First-principles data

[optB88-vdW] YSc2InC (space group P4/mmm): cell volume per atom = 20 Å^3/atom
[r²SCAN] Ta₃VPt₁₂ (space group Fmm2): cell volume per atom = 15 Å^3/atom
[PET-OMAD-S (machine-learned potential)] SrScP (space group P4/nmm): cell volume per atom = 27 Å^3/atom
[MACE-MPA-0 (machine-learned potential)] Ta₅RhPt₄ (space group P4/mmm): cell volume per atom = 16 Å^3/atom
[r²SCAN] SrAc₂S₂H₄ (space group I4/mmm): cell volume per atom = 19 Å^3/atom
[GGA-PBEsol] V3N2 (space group R-3c): cell volume per atom = 10 Å^3/atom
[PET-OMat-S (machine-learned potential)] Hf₃Mn₂Ir (space group P4/mmm): cell volume per atom = 16 Å^3/atom
[SCAN+rVV10] In₂Ga₄Te₃S₃ (space group Cm): cell volume per atom = 27 Å^3/atom
[r²SCAN] WPd₄Au (space group Pmmm): cell volume per atom = 15 Å^3/atom
[GGA-PBEsol] Sc₂BiS (space group R3̄m): cell volume per atom = 21 Å^3/atom
[GGA-PBEsol] Mg₃Zn₃Se₄O₂ (space group R32): cell volume per atom = 19 Å^3/atom
[r²SCAN] LaGaN₂ (space group P3₁21): cell volume per atom = 15 Å^3/atom
[PET-MAD-S 1.6 (machine-learned potential)] Hf3N (space group P6322): cell volume per atom = 17 Å^3/atom
[r²SCAN] Rb₂Te₅ (space group C2/m): cell volume per atom = 40 Å^3/atom
[MEAM (force field)] MnFe5 (space group P6/mmm): cell volume per atom = 12 Å^3/atom
[r²SCAN] rubidium trichlorostannate (RbSnCl₃) (space group P2₁/m): cell volume per atom = 33 Å^3/atom
[r²SCAN] BaSr₃Ir₈Cu₂Sb₆ (space group Fmm2): cell volume per atom = 21 Å^3/atom
[MACE-MPA-0 (machine-learned potential)] TaV₂Ge₆ (space group C222): cell volume per atom = 15 Å^3/atom
[GGA-PBEsol] Ti2IrRh5 (space group I4/mmm): cell volume per atom = 14 Å^3/atom
[EAM (force field)] Ti₄CuNiAl₆ (space group P3̄m1) (remark: doubtful: it relaxed to a cell whose proportions differ from the given one's by over 8%): cell volume per atom = 16 Å^3/atom
[GGA-PBEsol] CuAl₅ (space group P4/mmm): cell volume per atom = 15 Å^3/atom
[r²SCAN] Sc₄Li₃AgSe₈ (space group I4̄): cell volume per atom = 21 Å^3/atom
[PET-OMat-S (machine-learned potential)] W₂Mo₂Co (space group P1): cell volume per atom = 15 Å^3/atom
[GGA-PBEsol] MgMnSe₂ (space group P4̄m2): cell volume per atom = 25 Å^3/atom
[r2SCAN+rVV10] ZrNiGe (space group Pnma): cell volume per atom = 15 Å^3/atom
[r²SCAN] CuNiO₂ (space group C2/m) (remark: doubtful): cell volume per atom = 10 Å^3/atom
[SevenNet-l3i5 (machine-learned potential)] Rb2PdH4 (space group I4/mmm): cell volume per atom = 22 Å^3/atom [experimental value: Rb2PdH4 (P42/mnm): volume 20.60 Å³/atom (diffraction)]
[DFT-LDA] lithium metathiogermanate (Li₂GeS₃) (space group Imm2): cell volume per atom = 19 Å^3/atom
[r²SCAN] NiAs-type IrSn: cell volume per atom = 19 Å^3/atom [experimental value: volume 19.05 Å³/atom (diffraction)]
[r²SCAN] Ba₂Ag₂S₂Se (space group C2/m): cell volume per atom = 29 Å^3/atom
[r²SCAN] NbMo₃C₄ (space group Fmm2): cell volume per atom = 11 Å^3/atom
[GGA-PBEsol] Sc₂Al₃InTe₈ (space group C2/m): cell volume per atom = 29 Å^3/atom